a Pourbaix diagram (r2SCAN, with tabulated energies of ions and oxides) predicts that Ba$_{16}$TiOsW$_6$O$_{40}$ (Cm, #8) (pH: 7) has a Pourbaix decomposition energy at pH 7 and 1.23 V of 0.26 eV per atom, a mole fraction of constituent elements other than O and H leached or evolved as gas at 1.23 V, pH 7 of 96 % and a volume ratio of oxygen-containing solid products to the parent phase at pH 7 and 1.23 V of 0.0.
a Pourbaix diagram (r2SCAN, with tabulated energies of ions and oxides) predicts that Ca2LaYGa2O8 (P21/m) (pH: 7) has a Pourbaix decomposition energy at pH 7 and 1.23 V of 0.26 eV per atom, a mole fraction of constituent elements other than O and H leached or evolved as gas at 1.23 V, pH 7 of 67 % and a volume ratio of oxygen-containing solid products to the parent phase at pH 7 and 1.23 V of 0.3.
a Pourbaix diagram (r2SCAN+rVV10, with tabulated energies of ions and oxides) gives CuTe$_2$O$_4$Br (Pca2$_1$, #29) (pH: 7) a Pourbaix decomposition energy at pH 7 and 1.23 V of 0.37 eV per atom, a mole fraction of constituent elements other than O and H leached or evolved as gas at 1.23 V, pH 7 of 67 % and a volume ratio of oxygen-containing solid products to the parent phase at pH 7 and 1.23 V of 0.3.
a Pourbaix diagram (r2SCAN+U, with tabulated energies of ions and oxides) predicts that Ba$_2$CePtO$_6$ (Fm$\bar{3}$m, #225) (pH: 7) has a Pourbaix decomposition energy at pH 7 and 1.23 V of 0.25 eV per atom, a mole fraction of constituent elements other than O and H leached or evolved as gas at 1.23 V, pH 7 of 50 % and a volume ratio of oxygen-containing solid products to the parent phase at pH 7 and 1.23 V of 0.5.
a Pourbaix diagram (r2SCAN, with tabulated energies of ions and oxides) gives Ba$_5$Sn$_2$O$_9$ (C2/m, #12) (pH: 7) a Pourbaix decomposition energy at pH 7 and 1.23 V of 0.57 eV per atom, a mole fraction of constituent elements other than O and H leached or evolved as gas at 1.23 V, pH 7 of 71 % and a volume ratio of oxygen-containing solid products to the parent phase at pH 7 and 1.23 V of 0.3.
a Pourbaix diagram (r2SCAN, with tabulated energies of ions and oxides) gives LiF (pH: 7) a Pourbaix decomposition energy at pH 7 and 1.23 V of 0.29 eV per atom, a mole fraction of constituent elements other than O and H leached or evolved as gas at 1.23 V, pH 7 of 100 % and a volume ratio of oxygen-containing solid products to the parent phase at pH 7 and 1.23 V of 0.0.
a Pourbaix diagram (r2SCAN, with tabulated energies of ions and oxides) gives Hf$_9$V$_{11}$Si$_{10}$ (P4, #75) (pH: 7) a Pourbaix decomposition energy at pH 7 and 1.23 V of 8.49 eV per atom, a mole fraction of constituent elements other than O and H leached or evolved as gas at 1.23 V, pH 7 of 40 % and a volume ratio of oxygen-containing solid products to the parent phase at pH 7 and 1.23 V of 1.2.
a Pourbaix diagram (r2SCAN+U, with tabulated energies of ions and oxides) gives Y$_7$TiGeW$_7$O$_{32}$ (P1, #1) (pH: 7) a Pourbaix decomposition energy at pH 7 and 1.23 V of 0.29 eV per atom, a mole fraction of constituent elements other than O and H leached or evolved as gas at 1.23 V, pH 7 of 22 % and a volume ratio of oxygen-containing solid products to the parent phase at pH 7 and 1.23 V of 0.8.
a Pourbaix diagram (r2SCAN, with tabulated energies of ions and oxides) predicts that Nb$_5$Ge$_3$B (P6$_3$/mcm, #193) (pH: 7) has a Pourbaix decomposition energy at pH 7 and 1.23 V of 7.02 eV per atom, a mole fraction of constituent elements other than O and H leached or evolved as gas at 1.23 V, pH 7 of 44 % and a volume ratio of oxygen-containing solid products to the parent phase at pH 7 and 1.23 V of 1.5.
a Pourbaix diagram (r2SCAN+rVV10, with tabulated energies of ions and oxides) gives KVTeO5 (P21/c) (pH: 7) a Pourbaix decomposition energy at pH 7 and 1.23 V of 0.13 eV per atom, a mole fraction of constituent elements other than O and H leached or evolved as gas at 1.23 V, pH 7 of 100 % and a volume ratio of oxygen-containing solid products to the parent phase at pH 7 and 1.23 V of 0.0.
a Pourbaix diagram (r2SCAN+rVV10, with tabulated energies of ions and oxides) predicts that Ba2Pt (P-3m1) (pH: 7) has a Pourbaix decomposition energy at pH 7 and 1.23 V of 4.84 eV per atom, a mole fraction of constituent elements other than O and H leached or evolved as gas at 1.23 V, pH 7 of 67 % and a volume ratio of oxygen-containing solid products to the parent phase at pH 7 and 1.23 V of 0.2.
a Pourbaix diagram (r2SCAN, with tabulated energies of ions and oxides) gives Zr$_2$InC MAX phase (pH: 7) a Pourbaix decomposition energy at pH 7 and 1.23 V of 6.78 eV per atom, a mole fraction of constituent elements other than O and H leached or evolved as gas at 1.23 V, pH 7 of 25 % and a volume ratio of oxygen-containing solid products to the parent phase at pH 7 and 1.23 V of 1.8.
a Pourbaix diagram (r2SCAN, with tabulated energies of ions and oxides) gives Na11La3H8O6 (Cmmm) (pH: 7) a Pourbaix decomposition energy at pH 7 and 1.23 V of 1.70 eV per atom, a mole fraction of constituent elements other than O and H leached or evolved as gas at 1.23 V, pH 7 of 100 % and a volume ratio of oxygen-containing solid products to the parent phase at pH 7 and 1.23 V of 0.0.
a Pourbaix diagram (r2SCAN+rVV10, with tabulated energies of ions and oxides) predicts that MgHg$_2$Te$_3$ (P3m1, #156) (pH: 7) has a Pourbaix decomposition energy at pH 7 and 1.23 V of 2.77 eV per atom, a mole fraction of constituent elements other than O and H leached or evolved as gas at 1.23 V, pH 7 of 33 % and a volume ratio of oxygen-containing solid products to the parent phase at pH 7 and 1.23 V of 1.2.
a Pourbaix diagram (r2SCAN+rVV10, with tabulated energies of ions and oxides) gives VS$_2$ (P$\bar{6}$2c, #190) (pH: 7) a Pourbaix decomposition energy at pH 7 and 1.23 V of 6.07 eV per atom, a mole fraction of constituent elements other than O and H leached or evolved as gas at 1.23 V, pH 7 of 100 % and a volume ratio of oxygen-containing solid products to the parent phase at pH 7 and 1.23 V of 0.0.
a Pourbaix diagram (r2SCAN, with tabulated energies of ions and oxides) predicts that 9R-BaRuO$_3$ (R$\bar{3}$m, #166) (pH: 7) has a Pourbaix decomposition energy at pH 7 and 1.23 V of 0.26 eV per atom, a mole fraction of constituent elements other than O and H leached or evolved as gas at 1.23 V, pH 7 of 50 % and a volume ratio of oxygen-containing solid products to the parent phase at pH 7 and 1.23 V of 0.5.